DFT results

As measured, unstrained CSi (P3m1) has a volume of 10.35 Å³/atom (diffraction). GFN1-xTB (tight binding) predicts that 14H-CSi (P3m1) ((0001) biaxial strain, ε = -0.8%) has a volume of 11.1 Å³ per atom.

PET-MAD-S 1.6 (machine-learned potential) predicts that trigonal SiSn (P-3m1) has an elastic constant C44 of 24.07 GPa.

WC predicts that orthorhombic GaSb (Immm) has a density of states within about 0.2 eV of the Fermi level of 0.411 states/eV per atom and a mean Fermi velocity of 12.03 10⁵ m/s.

PBEsol predicts that monoclinic GeS<sub>2</sub>Sn (Pm) has a computed smallest direct gap of 0.832 eV.

PBE predicts that merenskyite (PdTe<sub>2</sub>) ((0001) biaxial strain, ε = +2.4%) has a density of states within about 0.2 eV of the Fermi level of 0.485 states/eV per atom, a mean Fermi velocity of 6.046 10⁵ m/s, an energy relative to the unstrained cell of 10.32 meV/atom and a mean in-plane stress, positive in tension of 2.596 GPa.

PET-MAD-S 1.6+D3(BJ) (machine-learned potential) gives trigonal S<sub>5</sub>SeSn<sub>3</sub> (P3m1) ((0001) biaxial strain, ε = -0.75%) a volume of 23.1 Å³ per atom.

PBE predicts that rhombohedral CoNi<sub>2</sub>RuSi<sub>8</sub> (R3m) (pressure: 6 GPa) has a density of states within about 0.4 eV of the Fermi level of 0.274 states/eV per atom.

PBE0 gives tetragonal BaHfO<sub>2</sub>S (P4/mmm) a computed smallest direct gap of 4.259 eV.

MACE-MPA-0 (machine-learned potential) gives Sn4Ge3Pb3 (Imm2) (remark: without LO-TO splitting) a highest zone-center phonon frequency of 180 cm⁻¹.

HSE06@PBE predicts that cubic Ba<sub>2</sub>O<sub>6</sub>TeZn (Fm-3m) has a computed smallest direct gap of 2.369 eV.

Experimentally, O6PbSb2 (P-31m) at ambient pressure has a volume of 14.54 Å³/atom (diffraction). PBE predicts that trigonal O<sub>6</sub>PbSb<sub>2</sub> (P-31m) (pressure: 6 GPa) has a volume of 14.3 Å³ per atom.

PET-OMAD-S (machine-learned potential) predicts that orthorhombic Mo<sub>5</sub>Nb (Cmmm) has a volume of 15.7 Å³ per atom.

PET-OMat-S+D3(BJ) (machine-learned potential) predicts that trigonal Se (P3<sub>2</sub>21) ((10-10) biaxial strain, ε = +0.8%) has a lowest optical phonon at the zone centre (negative if imaginary) of 112.3 cm⁻¹.

HSE06@PBE gives trigonal Ge<sub>5</sub>Si<sub>3</sub> (P3m1) ((0001) biaxial strain, ε = +1.2%) a computed band gap of 0.74 eV.

Experiment gives unstrained CaS (NaCl structure, Fm-3m) a smallest direct gap of 5.34 eV (2 K, at X). HSE06@PBE gives cubic CaS (Fm-3m) (in the unit cell of SrS) a computed smallest direct gap of 4.096 eV.

rev-vdW-DF2 gives orthorhombic Bi<sub>2</sub>Ru (Pnnm) a volume of 25.2 Å³ per atom.

PET-OMat-S (machine-learned potential) predicts that a two-dimensional (2D) nanosheet of AlN (both in-plane lattice constants changed by +0.8%) (remark: without LO-TO splitting) has a highest zone-center phonon frequency of 828 cm⁻¹.

r²SCAN+rVV10 predicts that tetragonal BrPTl<sub>2</sub> (P4/mmm) has a density of states within about 0.2 eV of the Fermi level of 0.370 states/eV per atom and a mean Fermi velocity of 7.028 10⁵ m/s.

PBE gives tetragonal AlGaP<sub>2</sub> (P-4m2) (in the unit cell of GaAlAs<sub>2</sub>) (remark: doubtful) a mean electronic relative permittivity of 10.38.

PBE predicts that orthorhombic Si<sub>4</sub>Ta<sub>2</sub>TiZr (Pmm2) (uniaxial [010] strain of -0.75%) has a longest distance from Zr to its first shell of neighbours of 3.057 Å and a mean transverse strain of 0.273 %.

WC predicts that tetragonal Cd<sub>2</sub>Rh (P4/mmm) ((001) biaxial strain, ε = +1.6%) has a density of states within about 0.2 eV of the Fermi level of 0.399 states/eV per atom, a mean Fermi velocity of 6.939 10⁵ m/s, an energy relative to the unstrained cell of 4.542 meV/atom and a mean in-plane stress, positive in tension of 2.159 GPa.

PBEsol predicts that rhombohedral Al<sub>2</sub>GaO<sub>6</sub>Sc (R3) (+2.25% [1-100]/[0001] shear strain) (remark: doubtful) has a hole mass (harmonic mean over directions) of 4.051 m_e.

vdW-DF-C09 gives orthorhombic Co<sub>4</sub>Fe<sub>3</sub>Pd<sub>4</sub>Pt (Pmm2) a net magnetic moment of 1.43 μB per atom.

RPBE predicts that orthorhombic ScZnZr<sub>2</sub> (Pmm2) (pressure: 6 GPa) has a computed band gap of 0.00 eV.

PBE gives orthorhombic Mo<sub>3</sub>N<sub>2</sub>W (Imm2) (remark: doubtful: it includes the strain energy of another functional's geometry) an energy relative to the Pmm2 order of -10.58 meV/atom.

PBEsol predicts that tetragonal BaO<sub>6</sub>SrTi<sub>2</sub> (P4/mmm) ((001) biaxial strain, ε = -1%) (remark: doubtful) has a hole mass (harmonic mean over directions) of 1.123 m_e.

PET-OMat-S (machine-learned potential) gives α-CoNaO<sub>2</sub> a volume of 9.6 Å³ per atom.

Stillinger-Weber (force field) predicts that tetragonal CdHg<sub>4</sub>Te<sub>5</sub> (I-4m2) has a volume of 33.8 Å³ per atom.

WC predicts that Ag2CoMnO4 (I-4m2) has a density of states within about 0.2 eV of the Fermi level of 0.681 states/eV per atom, a spin polarisation near the Fermi level of -35.55 % and a largest spin moment on one atom of 3.390 μB.

PBEsol predicts that Sc2GaIn3N6 (Cm) has a shortest distance from In to its first shell of neighbours of 2.250 Å and a longest distance from In to its first shell of neighbours of 2.433 Å.

PBEsol gives rhombohedral AsIn<sub>5</sub>P<sub>4</sub> (R3m) (+4.5% [0001]/[1-100] shear strain) (remark: doubtful: the gap is so narrow that the bands may be inverted) a mean electron effective mass of 0.03 electron masses.

r2SCAN gives orthorhombic O<sub>4</sub>RuV (Cmmm) (uniaxial [001] strain of +2.4%) (remark: doubtful: it includes the strain energy of another functional's geometry) an energy relative to the unstrained cell of 5.180 meV/atom.